LaFeTi2O6 (lanthanum iron titanium oxide) in #121 / PBEsol / atomic volume: 11.0 Å^3/atom
Na4Br3Cl in Pm-3m / rev-vdW-DF2 / atomic volume: 25.2 Å^3/atom
ordered ZnSn0.5Ge0.5O3 in #12, +2% uniaxial strain along [001] / r²SCAN / atomic volume: 11.6 Å^3/atom
Fe6Zn2BN in P4/mmm / PBE / atomic volume: 10.9 Å^3/atom
lithium hexafluorostannate in #162 / r²SCAN / atomic volume: 10.6 Å^3/atom
Ca3GdNiO6 (calcium gadolinium nickel oxide) in #167 / PBE+U / atomic volume: 12.9 Å^3/atom
beta-germanium monotelluride / revTPSS / atomic volume: 26.2 Å^3/atom [experimental value: volume = 27.16 Å³/atom (diffraction)]
intermetallic CoCu2 in #164 / PBE / atomic volume: 11.6 Å^3/atom
intermetallic Au2CuSn3 in #193, +1% biaxial strain in the (0001) plane / PET-MAD-S 1.6 (machine-learned potential) / atomic volume: 21.8 Å^3/atom
Fe2Se3O9 in P63/m, +3% uniaxial strain along [0001] / r²SCAN (remark: not the ground state) / atomic volume: 14.4 Å^3/atom [experimental value: unstrained Fe2Se3O9 (P63/m): volume = 14.04 Å³/atom (293 K, diffraction)]
tungsten diarsenide in #12 / PBEsol / atomic volume: 16.7 Å^3/atom
alpha-dimanganese trioxide in #206 / PBEsol / atomic volume: 10.3 Å^3/atom [experimental value: volume = 10.45 Å³/atom (diffraction)]
B2 W0.5Mo0.5 in #221 / PBE / atomic volume: 16.0 Å^3/atom
tetragonal calcium titanium oxide, -2.4% biaxial strain in the (001) plane / r²SCAN / atomic volume: 10.9 Å^3/atom [experimental value: unstrained CaTiO3 (I4/mcm): volume = 11.76 Å³/atom (298 K, diffraction)]
Mo6RhPt in P4/mmm / r²SCAN / atomic volume: 15.3 Å^3/atom
GdNaSSe in #160, +3% biaxial strain in the (0001) plane / MACE-MPA-0 (machine-learned potential) / atomic volume: 26.0 Å^3/atom
HfZrCN in P2/m, -0.5% uniaxial strain along [001] / PBEsol / atomic volume: 12.0 Å^3/atom
PbSi3C2Ge2 in #35 / PET-MAD-S 1.6 (machine-learned potential) / atomic volume: 17.0 Å^3/atom
ordered In0.2Ga0.8N in #160 / PBE / atomic volume: 12.6 Å^3/atom
BaCu3Ga4 in P4/mmm / PET-OMat-S (machine-learned potential) / atomic volume: 19.3 Å^3/atom
In5B2P4As3 in #160 / PBE / atomic volume: 23.4 Å^3/atom
ordered W0.25Mo0.75S1.25Se0.75 in #8, -1.5% biaxial strain in the (100) plane / PET-MAD-S 1.6+D3(BJ) (machine-learned potential) / atomic volume: 18.4 Å^3/atom
ZrTi3O8 in P-4m2, +1.5% uniaxial strain along [001] / PET-MAD-S 1.6 (machine-learned potential) / atomic volume: 12.2 Å^3/atom
PbCdTe2 (lead cadmium telluride) in #166, +0.75% biaxial strain in the (0001) plane / LDA / atomic volume: 29.7 Å^3/atom